{"compound": "monoclinic CaP₄", "space_group": "P2₁/c", "system": "V_P (q = 0) defect (4-fold site), Ca-rich environment, 30 atoms per supercell", "method": "r²SCAN", "formation energy [eV]": 0.88}
{"compound": "cubic GaCr₄Nb", "space_group": "F4̄3m", "system": "Cr_Ga (q = 0) defect, supercell of 24 atoms", "method": "MN15-L", "density of states within about 0.4 eV of the Fermi level [states/eV per atom]": 0.712, "spin polarisation near the Fermi level [%]": 13.81, "net spin moment of the cell [μB]": 1.696, "largest spin moment on one atom [μB]": 3.289}
{"compound": "orthorhombic Ga₃InAs₂Sb₂", "space_group": "Cmm2", "system": "In_Ga (q = 0) defect (site 2 of 2), supercell of 32 atoms", "method": "mBEEF", "calculated gap between filled and empty levels [eV]": 0.063}
{"compound": "UIr3", "space_group": "Pm-3m", "method": "r²SCAN", "lattice constant a [Å]": 4.024, "density [g/cm³]": 20.76, "mean distance to the nearest neighbour [Å]": 2.846, "shortest distance between two atoms [Å]": 2.846, "experiment": "a = 4.023 Å"}
{"compound": "cubic Co₇Ti₄Ge₆", "space_group": "Im3̄m", "system": "Au_Co defect (4-fold site), 1 in every 14 substituted", "method": "WC", "density of states within about 0.4 eV of the Fermi level [states/eV per atom]": 0.840}
{"compound": "Hf2ZrTiTe8", "space_group": "C2/m", "system": "sheet, 1 layer", "method": "r2SCAN+D3(BJ)", "density of states within about 0.2 eV of the Fermi level [states/eV per atom]": 0.274}
{"compound": "hexagonal Ni₂CoRu (112̄0) surface", "space_group": "P6̄m2", "system": "7.6 Å thin film", "method": "r²SCAN", "density of states within about 0.2 eV of the Fermi level [states/eV per atom]": 1.101, "spin polarisation near the Fermi level [%]": -42.97, "largest spin moment on one atom [μB]": 2.177}
{"compound": "wurtzite ZnS", "space_group": "P6₃mc", "system": "Rh_Zn defect, 1 in every 18 substituted", "method": "HSE06", "calculated widest gap near the Fermi level [eV]": 2.097, "calculated gap between filled and empty levels [eV]": 2.097, "net spin moment of the cell [μB]": 3, "largest spin moment on one atom [μB]": 1.874, "experiment": "undoped ZnS (2H, P63mc): band gap 3.91 eV (2 K, gap at Gamma)"}
{"compound": "orthorhombic NbTe₅", "space_group": "Cmcm", "system": "Hf_Nb defect, 1 in every 6 substituted", "method": "HSE06+D3(BJ)", "remark": "doubtful: the cells may differ in a second way, such as a distortion that only some of them made, so their differences needn't come from the stated change", "density of states within about 0.4 eV of the Fermi level [states/eV per atom]": 0.269}
{"compound": "cubic Zn₇Pd", "space_group": "Fm3̄m", "method": "r2SCAN+rVV10", "density of states within about 0.4 eV of the Fermi level [states/eV per atom]": 0.227}
{"compound": "cubic IrCa₄", "space_group": "Pm3̄m", "system": "Fe_Ir defect, 1 in every 8 substituted", "method": "HISS", "density of states within about 0.4 eV of the Fermi level [states/eV per atom]": 0.500, "spin polarisation near the Fermi level [%]": -0.36, "largest spin moment on one atom [μB]": 3.023}
{"compound": "rhombohedral FeNi", "space_group": "R3m", "system": "Co_Ni defect (site 1 of 4), doped with 25% cobalt", "method": "r²SCAN", "density of states within about 0.4 eV of the Fermi level [states/eV per atom]": 0.845, "spin polarisation near the Fermi level [%]": -68.12, "net spin moment of the cell [μB]": 15.19, "largest spin moment on one atom [μB]": 2.921}
{"compound": "tetragonal Al₃Rh₄Ti", "space_group": "P4/mmm", "system": "Ti_Al (q = 0) defect (site 2 of 3), 32-atom supercell, referenced to the pure elements", "method": "r²SCAN", "formation energy [eV]": 1.04}
{"compound": "4Hb-TaSe₂", "space_group": "P6₃/mmc", "system": "N_Se defect (site 1 of 2), 1 in every 24 substituted", "method": "LDA", "remark": "doubtful: it includes the strain energy of another functional's geometry", "substitution energy [eV]": -0.66}
{"compound": "monoclinic MnVCa₂O₇", "space_group": "Cm", "method": "PBEsol", "largest spin moment on one atom [μB]": 1.391}
{"compound": "rhombohedral HfLi₂Cl₆", "space_group": "R3̄", "method": "HSE06+D3", "volume [Å³ per atom]": 23.0}
{"compound": "PdPtSn", "space_group": "P-62m", "system": "Bi substituting for Sn (next to 6 Pd and 3 Pt), 1 in 9", "method": "r2SCAN+SOC", "remark": "doubtful: it includes the strain energy of another functional's geometry", "substitution energy [eV]": 1.22}
{"compound": "SrCa3Pd2Ni2As8", "space_group": "Cm", "method": "r²SCAN", "formation energy [eV per atom]": -0.79}
{"compound": "ZrMoS2Te2", "space_group": "P3m1", "method": "r2SCAN+rVV10", "lattice constant a [Å]": 3.545, "lattice constant c [Å]": 13.21}
{"compound": "monoclinic Cu₂Au₄Sr₃ (0 0 1) surface", "space_group": "C2/m", "system": "8.4 Å thin film", "method": "PBEsol", "surface energy [J/m²]": 0.65}
{"compound": "tetragonal Al₂MgSe₄", "space_group": "I4̄", "system": "Sb_Se defect, 1 in every 20 substituted", "method": "DD-RSH-CAM", "remark": "doubtful", "calculated widest gap near the Fermi level [eV]": 2.032}
{"compound": "rhombohedral TiMgN₂ (112̄0) surface", "space_group": "R3̄m", "system": "13.5 Å thin film", "method": "PBEsol", "calculated smallest direct gap [eV]": 0.580}
{"compound": "CdZnS2", "space_group": "Pmn21", "system": "(110) surface, 13.7 Å film", "method": "PBEsol", "electron affinity [eV]": 4.23}
{"compound": "CrCo5As", "space_group": "P4/mmm", "system": "neutral Co-on-Cr antisite, 28-atom cell, from the pure elements", "method": "MS-PBEl", "remark": "doubtful: it includes the strain energy of another functional's geometry", "formation energy [eV]": 0.13}
{"compound": "IrCo", "system": "(010) film, about 8 Å thick ({0001} on the underlying hexagonal axes)", "method": "WC", "density of states within about 0.2 eV of the Fermi level [states/eV per atom]": 1.407, "spin polarisation near the Fermi level [%]": -11.90, "largest spin moment on one atom [μB]": 1.415}
{"compound": "YRhPtSi2", "space_group": "P4/nmm", "system": "neutral Y vacancy, 40-atom cell, from the pure elements", "method": "PBEsol", "formation energy [eV]": 4.42}
{"compound": "FeCo5", "space_group": "P4/mmm", "system": "(110) surface, 3.5 Å film", "method": "PBEsol+SOC", "density of states within about 0.2 eV of the Fermi level [states/eV per atom]": 1.305, "largest spin moment on one atom [μB]": 2.851, "largest orbital moment on one atom, in size [μB]": 0.096}
{"compound": "rhombohedral GaRu₃Sc₄ (101̄0) surface", "space_group": "R3̄m", "system": "6.5 Å thin film", "method": "r²SCAN", "surface energy [J/m²]": 2.03}
{"compound": "monoclinic Mg₆SSe₅", "space_group": "C2/m", "system": "Sb_S defect, 1 in every 4 substituted", "method": "PBEsol+D3", "calculated widest gap near the Fermi level [eV]": 1.016, "calculated gap between filled and empty levels [eV]": 0.000}
{"compound": "rhombohedral Y₈SbB₁₈", "space_group": "R3m", "system": "middle one of the dopant pairs", "method": "PET-OMat-S (machine-learned potential)", "interaction energy of the pair (negative for attraction) [eV]": 0.336}
{"compound": "tetragonal WTaSi₄ (1 1 0) surface", "space_group": "P4/mmm", "system": "9.1 Å thin film", "method": "HSE06", "remark": "doubtful: it includes the strain energy of another functional's geometry", "surface energy [J/m²]": 2.56}
{"compound": "Pd2NiSn4", "space_group": "R-3m", "system": "(10-11) surface, 10.8 Å film", "method": "PBEsol", "density of states within about 0.2 eV of the Fermi level [states/eV per atom]": 0.497}